DFT results

With DFT-r2SCAN, we obtain for Ni₅Si (Cmmm) a mean formation energy of a set of vacancies of 1.10 eV.
Calculations on the (1̄21) Al₃Ca₃N₅ surface (P1̄) with r2SCAN+rVV10 yield a surface energy σ of 1.4 J m-2.
When ZrBaS3 (Pnma) is measured, the band gap is 1.85 eV (distorted perovskite, ceramic, optical measurement). Calculations on perovskite ZrBaS₃ (Pnma) with r2SCAN+rVV10 yield a calculated energy gap of 1.3 eV.
Calculations on the (110) TaDyN₂ surface (Pnma) with DFT-r2SCAN yield an electron work function of 3.2 eV.
With the study of a defect (r2SCAN+rVV10, against HSE06's band edges, with one trapped carrier's self-interaction removed), we obtain for interstitial O in Ag2CdSnSe2S2 (C2) a defect formation energy for a midgap Fermi level, minimized over the allowed atomic chemical potentials of 1.87 eV and a ΔE_f of the interstitial (E_F at mid-gap, μ of the pure element) of -0.44 eV.
Calculations on the (110) beta-Li₃PO₄ surface with the study of adsorption in HSE06+D4 (starting from r2SCAN's structures) yield an adsorption energy E_ads of H₂O calculated using HSE06 with the D4 dispersion correction of -0.80 eV, an adsorption energy E_ads of NH₃ calculated using HSE06 with the D4 dispersion correction of -0.73 eV and a HSE06+D4 adsorption energy difference (H₂O minus NH₃) of -0.07 eV.
Experiment gives MgGeO3 (Pbca) an optical gap of 5.68 eV (polycrystal, 295 K, diffuse reflectance). With DFT-HSE06, we obtain for ilmenite-type MgGeO₃ (R3̄) a calculated minimum vertical gap between the valence and conduction bands of 6.14 eV.
Calculations on the (001) BaCdSe₂O₆ surface (Pnma) with DFT-r2SCAN yield an ionization potential (semilocal DFT) of 6.13 eV and a depth of the conduction band minimum below the vacuum level in semilocal DFT of 2.42 eV.